Simulation summary

LaSbS₂Br₂ (P2₁/c) was studied in HSEsol, where its computed smallest direct band-gap energy Eg,dir equals 3.02 eV.
ZnAs (Pbca) was studied in DFT-r2SCAN, where its computed smallest direct band-gap energy Eg,dir equals 1.01 eV.
Mg₃Al₂Si₃O₁₂ garnet (on the r2SCAN structure) was studied in DD-RSH-CAM, where its computed smallest direct band-gap energy Eg,dir equals 9.30 eV. Measurements on it find a band gap of 8.7 eV (pyrope, 300 K, normal-incidence specular reflectance).
Within HSE06+D3, Na₂ZnSn₂S₆ (Fdd2) is found to have a computed smallest direct band-gap energy Eg,dir of 2.94 eV. Experimentally, it has a band gap of 2.71 eV (orthorhombic).
Within DFT-PBE, Be₂SiO₄ (R3̄) is found to have a computed smallest direct band-gap energy Eg,dir of 5.86 eV. In experiments on it, the band gap is 8.5 eV (single crystal, 300 K, estimate from VUV reflection and luminescence excitation spectra).
KSb₅S₈ (Pc) (on the r2SCAN+rVV10 structure) was studied in DFT-HSE06, where its computed smallest direct band-gap energy Eg,dir equals 2.22 eV. In experiments on it, the optical gap is 1.82 eV (crystalline).
Within DFT-HSE06, Ag₂In₂GeSe₆ (Cc) is found to have a computed smallest direct band-gap energy Eg,dir of 1.49 eV. When Ag2In2GeSe6 (Cc) is measured, the optical gap is 1.59 eV (single crystal, 200 K).
Within LAK, Fe₂B₂O₅ (P1̄) (on the r2SCAN+U structure) is found to have a computed smallest direct band-gap energy Eg,dir of 0.92 eV. Measurements on it find a band gap of 3.6 eV (absorption edge from diffuse reflectance).
RbOs₂O₆ β-pyrochlore was studied in HSEsol, where its computed smallest direct band-gap energy Eg,dir equals 0.44 eV.
Cs₂HgSe₂ (Pbam) (on the r2SCAN+rVV10 structure) was studied in G0W0@PBE, where its computed smallest direct band-gap energy Eg,dir equals 3.53 eV. When it is measured, the optical gap is 3.0 eV (at an unstated temperature, by diffuse reflectance, on a powder).
Within HSEsol, Mg7Si4O14(OH)2 (C2) is found to have a computed smallest direct band-gap energy Eg,dir of 6.48 eV.
Within DFT-HSE06, Re₄Si₇ (Cm) is found to have a computed smallest direct band-gap energy Eg,dir of 0.61 eV. Experimentally, ReSi1.75 (alloy, triclinic, P1) has a smallest direct gap of 0.36 eV (298 K, optical measurements).
YbCl₂ (Pbca) was studied in B3LYP, where its computed smallest direct band-gap energy Eg,dir equals 3.45 eV.
Within r2SCAN+D4, chloropyromorphite (Pb₅(PO₄)₃Cl) is found to have a computed smallest direct band-gap energy Eg,dir of 4.00 eV.
Within r2SCAN0, LiBaF3 (Pm-3m) is found to have a computed smallest direct band-gap energy Eg,dir of 10.00 eV. Experimentally, it has an optical gap of 10.08 eV (single crystal, VUV absorption edge).
BaGa₄Se₇ (Pc) was studied in revPBE+D3, where its computed smallest direct band-gap energy Eg,dir equals 1.71 eV. Measurements on it find a band gap of 2.73 eV.